DFT results

Within PBEsol on HSE06 bands + spin-orbit coupling, GaSb ((001) plane strained biaxially by -1.2%) is found to have an electron mobility (directional average, 300 K) of 15390 cm²/(V s), a mean μe in the strained plane at 300 K of 15740 cm²/(V s), an electron mobility perpendicular to the strained plane at 300 K of 14700 cm²/(V s), an isotropically averaged hole mobility (T = 300 K) of 2011 cm²/(V s), an in-plane averaged hole mobility μh (strained plane, T = 300 K) of 2349 cm²/(V s) and a p-type carrier mobility at 300 K, perpendicular to the plane of applied strain of 1337 cm²/(V s). Measurements on unstrained GaSb (F-43m) find an electron mobility of 3000 cm²/(V s) (300 K, handbook's upper value for pure samples). Measurements on unstrained GaSb (ZnS type, F-43m) find a hole mobility of 1400 cm²/(V s).

antiperovskite Ti3InC was studied in PBEsol, where its E_f equals -0.63 eV/atom.

Within PBEsol, tetragonal BGaP2 in P-4m2, no. 115 (remark: doubtful: the gap is so narrow that the bands may be inverted) is found to have a hole effective mass mh* harmonically averaged over directions of 0.237 m_0.

trigonal CaGaSnH in P3m1, no. 156 was studied in PBEsol, where its elastic stiffness c33 equals 58.79 GPa, its elastic stiffness c44 equals 29.71 GPa, its Poisson's ratio (Hill) equals 0.216, its longitudinal wave speed cL in a polycrystal equals 4.320 km/s, its isotropic aggregate VS equals 2.600 km/s and its ΘD (elastic) equals 317.6 K.